Computed values

crystal	symmetry	case	theory	remark	result	expt.
HfNi$_2$B$_2$	No. 139	$\mathrm{Ti_{Hf}}$ defect, 1/5 substitution	r²SCAN	-	ΔE$_{sub}$ 0.4 eV	-
zinc blende beryllium sulfide	-	$\mathrm{Bi_{Be}}$ defect, 12.5% Bi-doped	SCAN	-	computed largest gap near E$_F$ 0.878 eV; computed ε(lowest unoccupied) − ε(highest occupied) 0.000 eV	undoped BeS (F-43m): band gap 5.5 eV
Cd2GeSiP4	I-4	Sn substituting for P, 1 in 20	r²SCAN	-	total magnetization of the cell 1 μB; maximum atom-resolved spin moment 0.177 μB	-
La$_2$Rh$_4$CuSn$_3$	No. 115	neutral $\mathrm{V_{La}}$ defect, 30-atom supercell	optB88-vdW	-	density of states within about 0.4 eV of the Fermi energy 0.570 states/eV per atom	-
LiCaMgSiN$_3$	No. 12	-	PBEsol	-	cell length a 5.543 Å; b-axis length 9.803 Å; lattice constant c 5.986 Å; D$_{calc}$ 2.910 g/cm3; mean NN distance 1.927 Å; β (conventional cell) 97.06 deg	a = 5.547, b = 9.844, c = 5.998 Å (single crystal, 293 K, single-crystal X-ray diffraction, on the paper's own axes)
Na$_2$H$_6$PtO$_6$	No. 147	free-standing 2D crystal, 1L	LDA	-	EA 2.0 eV	-
MnCu2Ga	P4/mmm	Pb substituting for Ga, 1 in 8	r2SCAN+rVV10	-	ΔE$_{sub}$ 1.6 eV	-
InAl2NAs2	Cm	(010) surface, 3.7 Å film	r2SCAN+D3(BJ)	-	EA 3.7 eV	-
Ba$_6$Sr$_5$Ca	No. 12	-	PET-OMat-S (machine-learned potential)	-	cell volume per atom 58 A^3/atom	-
Sc$_3$As$_2$Te	No. 12	-	MS1	-	computed E$_{gap}$ 0.0 eV	-
HfTa$_2$VC$_3$	No. 160	neutral $\mathrm{Hf_{V}}$ defect, pure-element reservoirs, 28-atom supercell	PBEsol	-	formation energy E$_f$ -0.5 eV	-
CrPd$_3$Cu$_3$	-	slab cut parallel to the (0001) plane, ~11 Å thick, indexed on the ordered crystal's axes, outermost Cr replaced by Ti	r²SCAN	-	electron work function 4.8 eV	-
BaSr3Ag4As2Sb2	Cm	-	MACE-MPA-0 (machine-learned potential)	-	shear modulus (VRH average) 25.31 GPa; modulus of elasticity (Hill average) 63.17 GPa; highest phonon frequency at q = 0 for the cell used in the calculation 168.2 1/cm; energy of mixing ΔE$_{mix}$ (reference states: Ba$_2$Ag$_2$AsSb and Sr$_2$Ag$_2$AsSb, both in space group P$\bar{6}$m2) 3.144 meV/atom; VRH Poisson's ratio 0.248; longitudinal acoustic velocity (polycrystalline average) 3.518 km/s	-
Ti$_6$Ga$_2$C	No. 225	$\mathrm{Zn_{Ga}}$ defect, 1/8 substitution	r²SCAN	-	density of states within about 0.4 eV of the Fermi energy 0.885 states/eV per atom; spin polarisation of the electronic states near the Fermi level -8.57 %; total magnetization of the cell 13.24 μB; maximum atom-resolved spin moment 0.338 μB	-
cadmium titanate (CdTiO$_3$)	No. 26	$\mathrm{Zn_{Cd}}$ defect (site 1 of 2), 1/8 substitution	HSE06	-	computed largest gap near E$_F$ 3.907 eV; computed ε(lowest unoccupied) − ε(highest occupied) 3.907 eV	undoped CdTiO3 (phase not stated): band gap 2.8 eV
4H-tin disulfide	No. 186	$\mathrm{Ca_{Sn}}$ defect, 1/8 substitution	PET-OMat-S (machine-learned potential)	doubtful: it includes the strain energy of another functional's geometry	ΔE$_{sub}$ -0.1 eV	-